ZnTiO2Cl2 (Pmm2) / vdW-DF-cx / volume 16.8 Å³/atom
thortveitite-type YPS / DFT (PBEsol) / volume 13.0 Å³/atom; vs experiment: volume = 12.91 Å³/atom (100 K, diffraction)
Hf$_3$Ta$_3$C$_4$ (hafnium tantalum carbide) (P3m1, No. 156) / DFT (PBEsol) / volume 13.9 Å³/atom
BaNCOCl (P2$_1$/m, No. 11) / DFT (PBE) / volume 20.0 Å³/atom
Au$_4$C$_3$ (gold carbide) (R$\bar{3}$m, No. 166), at 7.5 GPa / DFT (PBE) / volume 14.1 Å³/atom
In$_3$GaPAs$_3$ (Pmm2, No. 25), uniaxial strain ∥ [100]: +0.75% / LAK / volume 27.7 Å³/atom
TaSbO$_5$ (Amm2, No. 38) / PBEsol+U / volume 14.1 Å³/atom
zinc-blende aluminium arsenide, -3% (001) biaxial strain / r2SCAN meta-GGA / volume 22.2 Å³/atom; vs experiment: unstrained AlAs (F-43m): volume = 22.67 Å³/atom (diffraction)
GaSb (Pm-3m) / MACE-MPA-0 (machine-learned potential) / volume 23.0 Å³/atom
Mg-Li compound Mg$_7$Li (P$\bar{6}$m2, No. 187) / MEAM (force field) / volume 22.8 Å³/atom
Au (Fm-3m), at 12 GPa / PET-OMAD-S (machine-learned potential) / volume 15.9 Å³/atom; vs experiment: Au (Fm-3m) at ambient pressure: volume = 16.88 Å³/atom (293 K, diffraction)
In4GaPAs4 (I4mm) / SevenNet-l3i5 (machine-learned potential) / volume 22.9 Å³/atom
CoNi$_4$Si$_{10}$ (cobalt nickel silicide) (R$\bar{3}$m, No. 166), uniaxial strain ∥ [0001]: +2% / MACE-MPA-0 (machine-learned potential) / volume 13.4 Å³/atom
GeSi$_4$C (P3m1, No. 156) / vdW-DF-cx / volume 17.6 Å³/atom
SiO$_2$ (silicon(IV) oxide) (P1, No. 1), -1% (001) biaxial strain / DFT (PBEsol) / volume 17.1 Å³/atom; vs experiment: unstrained SiO2 (P1): volume = 14.74 Å³/atom (diffraction)
B1 lead monoselenide, -1% (111) biaxial strain / MACE-MPA-0 (machine-learned potential) / volume 29.9 Å³/atom; vs experiment: unstrained PbSe (Fm-3m): volume = 28.71 Å³/atom (diffraction)
Ga$_2$SeS (P6$_3$mc, No. 186), +0.75% (0001) biaxial strain / PBE+D3(BJ) / volume 23.2 Å³/atom
Li$_4$SiGeO$_6$ (Cm, No. 8), uniaxial strain ∥ [001]: -1.2% / rigid-ion Morse (force field) / volume 10.5 Å³/atom
Pb$_3$Zr$_2$O$_7$ (lead zirconium oxide) (I4/mmm, No. 139), at 6 GPa / DFT (PBEsol) / volume 14.4 Å³/atom
Al$_4$AsSb$_3$ (Cmmm, No. 65) / DFT (PBEsol) / volume 20.6 Å³/atom
HfTi3O8 (P2/m) / PET-OMat-S (machine-learned potential) / volume 11.2 Å³/atom
MgS (magnesium monosulfide) (P3m1, No. 156), +1% (0001) biaxial strain / PET-OMat-S+D3(BJ) (machine-learned potential) / volume 22.5 Å³/atom; vs experiment: unstrained MgS (Fm-3m): volume = 17.61 Å³/atom (diffraction)
GeSi$_2$N$_4$ (Pm, No. 6), uniaxial strain ∥ [001]: -1% / DFT (PBE) / volume 11.3 Å³/atom
Ti$_3$HfCN$_3$ (R3m, No. 160), +1.5% (0001) biaxial strain / DFT (PBEsol) / volume 10.2 Å³/atom
Ni-Cu-Al compound Ni$_2$Cu$_3$Al (Pm, No. 6), -1.2% (001) biaxial strain / EAM (force field) / volume 12.0 Å³/atom
CdZn$_2$Se$_3$ (cadmium zinc selenide) (Cc, No. 9) / Stillinger-Weber (force field) / volume 24.3 Å³/atom
Mg-V compound Mg$_7$V (Fm$\bar{3}$m, No. 225) / MACE-MPA-0 (machine-learned potential) (remark: not the ground state) / volume 21.7 Å³/atom
double perovskite barium yttrium tantalate (Fm$\bar{3}$m, No. 225) / DFT (PBE) / volume 15.4 Å³/atom
Mo$_2$S$_3$Te (Imm2, No. 44) / PBE+D3(BJ) / volume 19.1 Å³/atom
LaAgO2 (P63/mmc) / SevenNet-l3i5 (machine-learned potential) / volume 19.8 Å³/atom
In$_4$Te$_2$SeS (Fmm2, No. 42), at 2 GPa / DFT (PBEsol) / volume 26.2 Å³/atom
Sr$_2$TaPbO$_6$ (strontium tantalum lead oxide) (P4/mmm, No. 123), at 5 GPa / r2SCAN meta-GGA / volume 14.6 Å³/atom